Calculated properties

PBEsol predicts that AlAg3Cu4 in Pmm2 has a formation energy of 0.00 eV per atom.
PBEsol predicts that NaMnSi2O6 in C2/c (no spin) has a volume of 10.1 Å³ per atom. In experiments on NaMnSi2O6 (C2/c), the volume is 10.60 Å³/atom (diffraction).
HSE06 gives LuAsSb in P4/nmm a calculated band gap of 0.00 eV.
PET-OMAD-S (machine-learned potential) gives rock-salt titanium(IV) carbide in Fm-3m (+0.5% uniaxial strain along [110]) an energy relative to the unstrained cell of 0.260 meV/atom and a uniaxial stress, positive in tension of 1.765 GPa.
EAM (force field) gives FeCo3Pt3 in R3m a shear modulus (Hill average) of 58.96 GPa, a Young's modulus (Hill average) of 161.4 GPa, an elastic constant C11 of 315.5 GPa, an elastic constant C12 of 172.8 GPa, an elastic constant C13 of 142.9 GPa and an elastic constant C33 of 306.3 GPa.
optB88-vdW gives Au2AgCu2In in P-6m2 a density of states within about 0.2 eV of the Fermi level of 0.291 states/eV per atom.
rVV10 predicts that ordered Zr0.5Ti0.5S3 in P-1 has a formation energy of -1.25 eV per atom.
optPBE-vdW gives SnSe in R-3m (remark: doubtful: the gap is so narrow that the bands may be crossed or inverted) a calculated band gap of 0.04 eV. Experiment gives SnSe (orthorhombic (GeS-type, Pnma)) a band gap of 0.99 eV (single crystal, 20 K, x-polarised optical absorption).